DFT results

* Ga2AlP2Sb in #119: PBE+D3 electron effective mass 0.08 m_0
* Ca3P2 in P-3m1, +1% uniaxial strain along [11-20]: LDA electron effective mass 0.55 m_0
* MoSTe in #164, (0001) plane strained biaxially by -1.5%: GGA-PBE (remark: doubtful: the gap is so narrow that the bands may be crossed or inverted) calculated band gap 0.1 eV
* C15 HfV2 in #227, (001) plane strained biaxially by +1%: LDA density of states N(E) averaged over approximately EF ± 0.2 eV 2.048 states/eV per atom
* Ge5SnN8 in #6, (100) plane strained biaxially by +1%, remaining dimensions unchanged: GGA-PBE electron effective mass 0.18 m_0
* CoCu in #164: GGA-PBE magnetization M 0.8 μB/atom
* Ga3AlAs4 in #160, under uniaxial strain of +3% in the [1-100] direction: PET-OMat-S (machine-learned potential) elastic strain energy 6.653 meV/atom, longitudinal stress in uniaxial tension (+) or compression (−) 2.962 GPa
* aluminum in #225, at 16 GPa: revTPSS volume per atom 14 Å³ per atom [lab value: Al (Fm-3m) at ambient pressure: volume 16.60 Å³/atom (diffraction)]